According to DFT-LDA, In₂Ga₂NSb₃ (P3m1) ([112̄0], [0001] shear strain component = +1.2%) has a DOS within ~0.2 eV of EF of 0.188 states/eV per atom, a strain energy of 0.262 meV per atom and a tangential stress of 0.274 GPa.

At the r2SCAN+rVV10 level, MgZnPb₂As₄ (I4̄) shows a volume per atom of 27.5 Å³/atom.

At the HSE06 hybrid DFT level, ScCu₂Ga₄ (R3̄m) shows a ΔHf of -0.32 eV/atom.

At the r2SCAN meta-GGA level, LiHgBr₃ (C2/m) (remark: doubtful: it includes the strain energy of another functional's geometry) shows a ΔHf of -1.12 eV/atom.

At the AM05 level, CdSnGe₂As₄ (I4̄) shows a calculated electronic band gap of 0.00 eV.

According to optB88-vdW, ordered Sn₀.₃₇₅Ge₀.₆₂₅ (Cm) ((001) biaxial strain, ε = +3%) has a DOS within ~0.2 eV of EF of 0.109 states/eV per atom, a strain energy of 13.85 meV per atom and a mean in-plane stress (negative in compression) of 2.454 GPa.

At the HSE06 hybrid DFT level, HfAu2 (P6/mmm) shows a volume per atom of 18.4 Å³/atom.

At the B1WC level, CsInBr₂ (R3̄m) ((0001) biaxial strain, ε = +0.75%) shows a calculated electronic band gap of 3.30 eV.

At the HSE06 hybrid DFT level, strontium hexafluoroplumbate (R3̄) (lattice fixed to that of BaPbF₆) shows a calculated minimum direct band gap of 5.200 eV.

According to DFT (PBEsol), hexagonal Mn₃Sn has a wavenumber of the lowest-lying optical phonon at the Brillouin zone centre (negative if imaginary) of 83.96 cm-1.

At the PET-OMat-S (machine-learned potential) level, V2MnFeRu4 (I4/mmm) shows a single-crystal elastic constant C44 of 129.1 GPa, a νH of 0.309, a longitudinal acoustic velocity (polycrystalline average) of 6.050 km/s, a transverse elastic wave velocity in the polycrystal of 3.181 km/s and a θD^el of 446.1 K.

According to DFT (PBEsol), RbIrSe2 (P-3m1) has a bulk modulus of 63 GPa.

According to optB86b-vdW, Ca2Pt3Au3Al4 (Cmmm) has a calculated electronic band gap of 0.00 eV.

According to DFT (PBEsol), MgIr₄Zn₂Ga (P4/mmm) has a single-crystal elastic constant C33 of 294.1 GPa, a single-crystal elastic constant C44 of 128.1 GPa, a νH of 0.303, a longitudinal acoustic velocity (polycrystalline average) of 4.796 km/s, a transverse elastic wave velocity in the polycrystal of 2.549 km/s and a θD^el of 354.3 K.

At the vdW-DF-C09 level, Cu4In3GaO8 (P-3m1) shows a calculated minimum direct band gap of 0.785 eV.

According to r2SCAN meta-GGA, ordered Ga₀.₅Al₀.₅P (P2₁/m) has a Hill shear modulus of 53.25 GPa, a modulus of elasticity (Hill average) of 131.1 GPa, a νH of 0.231, a Vickers hardness (empirical model) of 8.042 GPa and a longitudinal acoustic velocity (polycrystalline average) of 6.908 km/s.

According to r2SCAN meta-GGA, B2 YAg has a DOS within ~0.4 eV of EF of 0.657 states/eV per atom.

According to r2SCAN+D3(BJ), Cs4Na2Li2Te3Se (Fmm2) has a conduction-band effective mass of 0.27 m₀.

According to MS0, MgAl₂HfN₄ (P2/m) has a volume per atom of 9.6 Å³/atom.

According to SG4, Cs₂Rb₂OAt₂ (I4/mmm) has a Hill shear modulus of 3.91 GPa, a modulus of elasticity (Hill average) of 10.23 GPa, a single-crystal elastic constant C11 of 20.79 GPa, a single-crystal elastic constant C12 of 5.99 GPa and a single-crystal elastic constant C13 of 3.29 GPa.

At the r2SCAN meta-GGA level, ordered CaS₀.₂₅Se₀.₇₅ (Cmmm) ((001) biaxial strain, ε = -3.6%) shows a longest center-to-vertex distance in the Ca coordination polyhedron of 2.950 Å and a strain perpendicular to the (001) plane of 2.318 %.

At the PET-OMat-S+D3(BJ) (machine-learned potential) level, selenium dioxide (C2/c) shows a volume per atom of 15.6 Å³/atom. Experiment gives SeO2 (P42/mbc) a volume of 14.58 Å³/atom (139 K, diffraction).

According to r2SCAN meta-GGA, 3R-silver aluminate (P = 1.5 GPa) has a wavenumber of the lowest-lying optical phonon at the Brillouin zone centre (negative if imaginary) of 95.73 cm-1, a directionally averaged lattice thermal conductivity κL at 300 K of 48.87 W m⁻¹ K⁻¹, a lattice thermal conductivity κ⊥ (normal to c) at 300 K of 52.25 W m⁻¹ K⁻¹, a κL along the c axis at 300 K of 42.09 W m⁻¹ K⁻¹ and a lattice thermal conductivity (κxx + κyy + κzz)/3 at 300 K with one isotope per element of 49.48 W m⁻¹ K⁻¹.

According to optB88-vdW, Ta₄Nb₄NiPd₃ (I4mm) has a DOS within ~0.4 eV of EF of 0.789 states/eV per atom.

At the DFT (PBEsol) level, ordered Hf₀.₅Zr₁.₅Ni (P4mm) shows a calculated electronic band gap of 0.00 eV.

At the SevenNet-0 (machine-learned potential) level, Nb₂VSi₂ (P4/mbm) (remark: without LO-TO splitting) shows a highest Γ-point phonon frequency of 447 cm-1.

According to vdW-DF, Y₂Ir₆B (Fm3̄m) has a DOS within ~0.2 eV of EF of 0.455 states/eV per atom.

According to r2SCAN meta-GGA, Mn2AlB2 MAB phase (Cmmm) (+1% uniaxial strain along [100]) (remark: without LO-TO splitting) has a highest Γ-point phonon frequency of 910 cm-1.

According to r2SCAN+rVV10, PtNi (R-3m) (-0.5% biaxial strain in the (11-20) plane) has a net spin moment of 0.56 μB/atom. Measurements on unstrained PtNi (disordered, Fm-3m) find a saturation moment per atom of 0.25 μB (disordered, vibrating sample magnetometer).

At the RS-DDH level, HfP₂O₆F₂ (P3̄m1) shows a calculated minimum direct band gap of 8.946 eV.

At the BEEF-vdW level, TaB2 (Pmmn) shows a DOS within ~0.2 eV of EF of 0.487 states/eV per atom, a Hill shear modulus of 161.4 GPa, a modulus of elasticity (Hill average) of 398.8 GPa, a νH of 0.235, a longitudinal acoustic velocity (polycrystalline average) of 6.615 km/s and a transverse elastic wave velocity in the polycrystal of 3.892 km/s. In the lab, TaB2 (P6/mmm) shows a shear modulus of 228 GPa (powder) and a Young's modulus of 551 GPa (powder).

At the HSE06 hybrid DFT level, Mg₂ZnCd₂S₂Te₃ (Cm) shows a calculated electronic band gap of 1.68 eV.